Simulation summary

monoclinic CsAgS3 (C2/c), (001) in-plane biaxial strain of +1% | hybrid DFT (HSE06) | theoretical band gap 2.50 eV
rhombohedral CaIn2GeO6 (R-3), ordered, space group R-3, 20% unlike pairs | hybrid DFT (HSE06) | theoretical band gap 3.32 eV
Cs2AgBiCl6 double perovskite (Fm-3m), -2.25% biaxial strain in the (001) plane | hybrid DFT (HSE06) | theoretical band gap 2.76 eV [observed: unstrained Cs2AgBiCl6 (double perovskite, Fm-3m): band gap = 2.77 eV]
trigonal Sc2H2FBr3 (P3m1) | HSE06+D3 | theoretical band gap 4.02 eV
hexagonal N (nitrogen) (P63/mmc), +2% (0001) biaxial strain, out-of-plane dimension fixed | r2SCAN+D3(BJ) | theoretical band gap 7.47 eV [observed: N2 (Pa-3): optical gap = 8.5 eV (film, 6 K, VUV absorption)]
UPt2Si2 (P4/nmm) | AM05 | theoretical band gap 0.00 eV [observed: band gap = 0 eV (CaBe2Ge2 type, a metal, no gap)]
monoclinic TiSi2O6 (C2), +3.6% uniaxial deformation along [010] | GW (G0W0 from PBE) | theoretical band gap 7.24 eV
TaV2Ge2 (P4/mbm), +2% uniaxial strain along [100], other dimensions held | DFT (r2SCAN) | theoretical band gap 0.00 eV